Relaxed structures from a DFT study of W on As's site in As2Se3 (P21/c)

They can include metastable forms and reference structures, such as a clean host or a free molecule. Learned potentials proposed many of the starting structures, and made any amorphous part.

A periodic cell (As23Se36W, net moment 3 μB), relaxed in DD-RSH-CAM:
60
Lattice="0 9.9959 0 0.1042 0 12.0943 12.9675 0 0.0064" pbc="T T T"
As 3.818 6.716 0.215
As 8.22 6.788 0.225
As 12.493 6.756 0.219
Se 0.208 8.826 1.172
Se 4.485 8.788 1.182
Se 8.815 8.882 1.183
Se 6.178 2.104 1.433
Se 10.534 2.207 1.398
Se 1.864 2.119 1.489
Se 2.297 5.977 1.945
Se 6.711 5.994 1.945
Se 10.956 6.075 1.97
As 10.464 8.259 2.832
As 1.721 8.106 2.898
As 6.039 8.094 2.879
As 9.146 3.239 3.101
As 0.359 3.018 3.203
As 4.778 3.09 3.166
Se 12.601 0.92 4.12
Se 4.202 0.971 4.12
Se 8.768 1.055 4.174
Se 4.674 7.058 4.601
Se 0.29 7.158 4.615
Se 9.09 7.449 4.669
Se 6.396 3.788 4.84
Se 1.942 3.759 4.864
Se 10.613 3.867 4.86
W 10.822 1.573 5.782
As 2.646 1.717 5.839
As 7.034 1.717 5.795
As 6.04 8.223 6.243
As 1.737 8.253 6.25
As 10.371 8.641 6.353
Se 11.07 6.471 7.148
Se 2.369 6.162 7.215
Se 6.753 6.179 7.239
Se 12.528 2.537 7.397
Se 8.614 2.722 7.368
Se 4.064 2.87 7.451
Se 4.529 8.986 7.966
Se 0.333 9.051 8.05
Se 8.76 9.105 8.068
As 3.924 6.864 8.911
As 8.286 6.917 8.938
As 12.612 6.923 8.931
As 7.086 1.846 9.197
As 2.716 1.907 9.224
As 11.316 1.786 9.293
Se 6.481 4.003 10.081
Se 10.745 3.98 10.102
Se 2.164 4.025 10.193
Se 2.556 7.871 10.65
Se 6.88 7.87 10.673
Se 11.232 7.923 10.664
Se 4.341 1.165 10.852
Se 8.534 1.207 10.971
Se 12.965 1.182 10.953
As 4.955 3.243 11.832
As 0.621 3.262 11.901
As 9.219 3.326 11.851
